Q: What does HSE06 hybrid DFT give for Ge2As2Te5 (space group P-3m1)?
A: The computed band gap is 0.44 eV.

Experimentally, BaV2O6 (C222) has a formation enthalpy of -2280 kJ/mol, or -2.63 eV/atom (298 K, thermochemical tables).
Q: What does HSE06 hybrid DFT give for orthorhombic BaV2O6 (space group #21)?
A: The formation energy is -2.72 eV/atom.

Task: estimate the r2SCAN meta-GGA result for monoclinic WSiO5 (space group #15).
Answer: formation energy -2.55 eV/atom

Q: What does r2SCAN+U give for tetragonal VO(AsO4) (space group #85)?
A: The formation energy is -1.82 eV/atom.

Task: estimate the HSE06 hybrid DFT result for orthorhombic BaSc2Te4 (space group #62).
Answer: complexity factor of the holes in HSE06 1.1, hole mass in HSE06, in the lightest direction 0.22 mₑ, hole mass in HSE06, in the heaviest direction 0.70 mₑ, least vertical distance from the holes' band to the next, near its edge, in HSE06 0.08 eV, assured complexity factor of the holes in HSE06 1.1 and assured density-of-states mass of the holes in HSE06 0.39 mₑ

Task: estimate the r2SCAN meta-GGA result for the (101) surface of Ag2In2SeS3 (space group C2) (remark: on (101), next to In and S).
Answer: barrier to splitting adsorbed H2 in r2SCAN 0.53 eV, barrier to splitting gaseous H2 in r2SCAN 0.46 eV, energy of H2's fragments side by side in r2SCAN -0.34 eV and transition-state energy for splitting H2 in r2SCAN 0.46 eV

Q: What does HSE06 hybrid DFT give for brownmillerite-type Sr2In2O5?
A: The magnetic moment is 0.00 μB/atom.

Q: What does r2SCAN meta-GGA give for tetragonal BaPd2Zn2 (space group #139)?
A: The bulk modulus is 69 GPa.

Q: What does r2SCAN+rVV10 give for monoclinic NaSmCoWO6 (space group #4) (remark: 4f moments left out)?
A: The largest atomic moment is 2.54 μB, the magnetisation is 0.00 T and the lead of parallel spins over the best other order is -6 meV per magnetic atom.

Q: What does r2SCAN meta-GGA give for the (100) surface of Zn8In8SbP7S8 (space group P1)?
A: The surface energy is 0.61 J/m2.

Task: estimate the r2SCAN meta-GGA result for monoclinic RbZr5S8 (space group #12).
Answer: shear modulus 33 GPa and Young's modulus 84 GPa

Task: estimate the the study of doping limits (r2SCAN, against HSE06's band edges) result for Sr3Al2N4 (space group Pnna).
Answer: n-type doping limit below the conduction-band bottom -0.03 eV and p-type doping limit above the valence-band top 0.51 eV